Within r2SCAN, Li2SrSiS4 (I-42m, No. 121) is found to have an atomic volume of 20.5 Å^3/atom.
GaGeAsSe (P-3m1) was studied in r²SCAN+rVV10, where its atomic volume equals 24.4 Å^3/atom.
Within HSEsol, CdIn2Se4 (P-42m) is found to have an atomic volume of 28.2 Å^3/atom.
indium(I) bromide (InBr) (Pm-3m, No. 221) was studied in HSEsol, where its atomic volume equals 29.6 Å^3/atom. When InBr (Cmcm) is measured, the volume is 32.67 Å³/atom (diffraction).
Ba2NiIrO6 (Fm-3m, No. 225) was studied in r²SCAN+U, where its atomic volume equals 13.1 Å^3/atom.
KYBe4N4 (P4/nbm) was studied in r²SCAN+rVV10, where its atomic volume equals 11.6 Å^3/atom.
Within r²SCANh, CoF3 (P42/mnm) is found to have an atomic volume of 11.9 Å^3/atom. When CoF3 (R-3c) is measured, the volume is 12.09 Å³/atom (diffraction).
Within r2SCAN, Ta4CoOs3 (Im-3m) is found to have an atomic volume of 15.7 Å^3/atom.
disulfur dibromide (S2Br2) (I-4, No. 82) was studied in r²SCAN+D4, where its atomic volume equals 34.8 Å^3/atom. As measured, S2Br2 (Aea2) has a volume of 30.02 Å³/atom (diffraction).
SnMo2F8 (Cm) was studied in r²SCAN+U, where its atomic volume equals 18.2 Å^3/atom.
Within PBE, Rb3Sb2Br9 (P-3m1, No. 164) is found to have an atomic volume of 39.2 Å^3/atom. Measurements on it find a volume of 37.89 Å³/atom (diffraction).
Within PBE, GdNi2 (Fd-3m) is found to have an atomic volume of 15.6 Å^3/atom.